InGa₂AlP₄ in Cm, (010) surface plane, 9.9 Å thick film
functional: PBE+D3(BJ)
E_vac − E_VBM: 5.41 eV

delta-GaSe in P6₃mc, sheet, layer count 1
functional: r²SCAN+rVV10
E_vac − E_VBM: 6.08 eV
experimental value: GaSe (P-6m2): ionisation energy 5.4 eV (ultraviolet photoemission in ultrahigh vacuum)

orthorhombic PdGe, Si incorporated on the Ge sublattice, 25% Si doping
functional: DFT-PBEsol
DOS near EF (about ±0.4 eV): 0.289 states/eV per atom

gamma′-AlCo₃
functional: DFT-PBEsol
DOS near EF (about ±0.4 eV): 1.452 states/eV per atom
degree of spin polarisation around EF: -66.97 %
highest spin moment of any atom: 1.285 Bohr magnetons
Drude plasma energy ħω_p averaged over directions: 4.368 eV
bulk resistivity × MFP, directional mean: 7.748 10⁻¹⁶ Ω m²
alloy formation energy referenced to the Fm-3m phases of aluminum and cobalt: -194.9 meV/atom

MnRh₂O₄ in I4₁/amd, Bi incorporated on the Mn sublattice, 1 out of 4
functional: DFT (r2SCAN)
unit-cell edge length a: 6.170 Å
cell length c: 8.755 Å
average nearest-neighbor distance at the 4-coordinate dopant site: 2.216 Å
volume change per atom: 4.120 %

InAl₂P₂As in Imm2
functional: PET-OMAD-S (machine-learned potential)
atomic volume: 22.8 Å^3/atom

6H-ZnS in P6₃mc
functional: HSE06@PBE
computed lowest direct bandgap: 3.197 eV
experimental value: band gap 3.84 eV (6H)

α-MgSO₄, Cu incorporated on the Mg sublattice, 16.7% Cu doping
functional: DFT-PBE
unit-cell edge length a: 5.241 Å
b-axis lattice constant: 7.984 Å
cell length c: 6.626 Å
average nearest-neighbor distance at the 6-coordinate dopant site: 2.164 Å
volume change per atom: 0.600 %